Computed values

| Crystal | Symmetry | System | Method | Remark | Result | lab value |
|---|---|---|---|---|---|---|
| wurtzite InSb | P63mc | +3% shear strain between [0001] and [1-100] | r2SCAN | doubtful: differences from other cells or methods may come from unequal k-meshes, smearings or other settings | frequency of the lowest Γ-point optical mode (negative values denote imaginary frequencies) 31.06 1/cm | - |
| Sn3Ge3S2Te4 | Cm | - | r2SCAN | - | incompressibility 29 GPa | - |
| chalcopyrite copper indium selenide | - | - | LDA | - | volume 23 Å³ per atom | volume = 24.24 Å³/atom (diffraction) |
| Cd$_{6}$Hg$_{2}$Se$_{5}$Te$_{3}$ | P3m1, No. 156 | - | Stillinger-Weber (force field) | - | frequency of the lowest Γ-point optical mode (negative values denote imaginary frequencies) 20.03 1/cm | - |
| LiBa$_{2}$CuO$_{4}$ | P4/mmm, No. 123 | - | r²SCAN+rVV10 | - | volume 15 Å³ per atom | - |
| Cs$_{2}$RbTlPd$_{2}$S$_{4}$ | Cm, No. 8 | - | r2SCAN | - | calculated lowest direct bandgap 1.558 eV | - |
| TiNb3CN3 | Pm-3m | - | rMS-RPBEl | doubtful | electronic DOS in a window of about ±0.2 eV centered on the Fermi energy 0.479 states/eV per atom | - |
| BeZn$_{4}$S$_{5}$ | I$\bar{4}$m2, No. 119 | - | HSE06 | - | incompressibility 79 GPa | - |
| Pt3Mg | Cmmm | - | HSE06 | - | formation enthalpy -0.6 eV per atom | Pt3Mg (Pm-3m): formation enthalpy = -178 kJ/mol (powder, 298 K, solution calorimetry in tin) |
| CaAuIn$_{2}$ | Cmcm, No. 63 | - | optB88-vdW | doubtful: it includes the strain energy of another functional's geometry | formation enthalpy -0.6 eV per atom | - |
| scandium monoselenide | P6$_{3}$mc, No. 186 | - | rSCAN | - | formation enthalpy -1.4 eV per atom | - |
| TaNb$_{5}$ | C2/m, No. 12 | - | HSE06 | - | frequency of the lowest Γ-point optical mode (negative values denote imaginary frequencies) 91.90 1/cm | - |
| CaTiCu$_{2}$ | P4/mmm, No. 123 | - | PBEsol | - | incompressibility 79 GPa | - |
| La$_{3}$Fe$_{6}$Si$_{2}$Ge | C2/m, No. 12 | - | PBEsol | doubtful: it relaxed to a cell whose proportions differ from the given one's by over 8% | electronic DOS in a window of about ±0.4 eV centered on the Fermi energy 0.830 states/eV per atom; spin polarization near the Fermi level -6.78 %; G$_{Hill}$ 45.43 GPa; Young's modulus (Voigt–Reuss–Hill average) 119.7 GPa; highest zone-center phonon frequency of the computed cell 413.6 1/cm; largest on-site spin moment 1.372 μ_B | - |
| Ga3In2As4Sb | R3m | - | PBEsol | without LO-TO splitting | highest phonon wavenumber at q = 0 (without LO–TO splitting) 251 1/cm | - |
| hcp metallic lead | - | initial space group C2/m | PBEsol | doubtful | energy relative to fcc 5.85 meV/atom | - |
| Ba2CaB2SeS5 | Cm | - | PBEsol | - | hole conductivity effective mass (directional harmonic mean) 0.719 m_0; G$_{Hill}$ 17.08 GPa; Young's modulus (Voigt–Reuss–Hill average) 45.18 GPa; highest zone-center phonon frequency of the computed cell 853.0 1/cm; mixing energy relative to Ba$_{2}$CaB$_{2}$S$_{6}$ and Ba$_{2}$CaB$_{2}$Se$_{6}$ in the C2/m structure 0.035 meV/atom; VRH Poisson's ratio 0.323 | - |
| Ba$_{2}$AgAuO$_{4}$ | C2/m, No. 12 | - | HSE06 | - | calculated band gap E$_{g}$ 2.2 eV | - |
| NaCd2AlS4 | I-42m | - | HSE06 | - | volume 24 Å³ per atom | - |
| BaMg$_{2}$P$_{2}$ | Fddd, No. 70 | - | PET-OMAD-S (machine-learned potential) | - | G$_{Hill}$ 19.24 GPa; Young's modulus (Voigt–Reuss–Hill average) 51.18 GPa; VRH Poisson's ratio 0.330; longitudinal sound velocity v$_{l}$ (polycrystalline) 4.799 km/s; S-wave velocity of the polycrystalline material 2.416 km/s; θ$_{D}$ from elastic constants 275.9 K | - |
| WPtAg | P4/nmm, No. 129 | - | MACE-MPA-0 (machine-learned potential) | without LO-TO splitting | highest phonon wavenumber at q = 0 (without LO–TO splitting) 162 1/cm | - |
| Ca$_{10}$CuAg | I4/mmm, No. 139 | (110) biaxial strain, ε = +1.2% | r2SCAN | - | lattice parameter a 5.339 Å; unit cell dimension c 30.99 Å; ρ 2.151 g/cm3; average nearest-neighbour interatomic distance 3.463 Å; minimum first-shell coordination distance d$_{min}$ of Ag 3.184 Å; maximum distance from Ag to its first-shell neighbors 3.184 Å | - |
| Mg$_{2}$Cd$_{2}$SeTe$_{3}$ | Fmm2, No. 42 | - | PBEsol | - | incompressibility 41 GPa | - |
| HfV$_{2}$Rh$_{9}$ | P$\bar{3}$m1, No. 164 | - | MACE-MPA-0 (machine-learned potential) | - | frequency of the lowest Γ-point optical mode (negative values denote imaginary frequencies) 83.06 1/cm | - |
| Mg2Al3InO8 | Cm | - | LDA | - | m$_{e}$* 0.44 m_0 | - |
| IrNiSn$_{4}$ | P4/mmm, No. 123 | - | r²SCAN+rVV10 | - | volume 20 Å³ per atom | - |
| Ti$_{2}$CuAg$_{3}$ | P$\bar{6}$m2, No. 187 | (11$\bar{2}$0)-plane biaxial strain: +1.5%, cell clamped out of plane | LDA (VWN) | - | electronic DOS in a window of about ±0.2 eV centered on the Fermi energy 0.806 states/eV per atom | - |
| GaInBi2 | R3m | - | N12-SX | - | calculated band gap E$_{g}$ 0.0 eV | - |
| AlBNAs | R3m | - | PET-OMAD-S (machine-learned potential) | - | G$_{Hill}$ 87.67 GPa; Young's modulus (Voigt–Reuss–Hill average) 219.4 GPa; elastic modulus C$_{11}$ 297.8 GPa; elastic modulus C$_{12}$ 82.60 GPa; elastic modulus C$_{13}$ 63.37 GPa; elastic modulus C$_{33}$ 307.7 GPa | - |
| InAl$_{3}$P$_{3}$Sb | P3m1, No. 156 | - | LDA | - | hole conductivity effective mass (directional harmonic mean) 0.270 m_0; G$_{Hill}$ 36.36 GPa; Young's modulus (Voigt–Reuss–Hill average) 93.64 GPa; elastic modulus C$_{11}$ 126.2 GPa; elastic modulus C$_{12}$ 50.71 GPa | - |
| FrNa2AsS4 | I-42m | +2.25% biaxial strain in the (100) plane, other dimensions held | PBEsol | - | frequency of the lowest Γ-point optical mode (negative values denote imaginary frequencies) 43.09 1/cm; one-third of the trace of the high-frequency dielectric tensor 3.871; zero-frequency electronic refractive index (directional average) 1.968 | - |
| CsRbMgSe$_{2}$ | I$\bar{4}$m2, No. 119 | - | PBEsol | - | extinction coefficient at 193 nm 1.273 | - |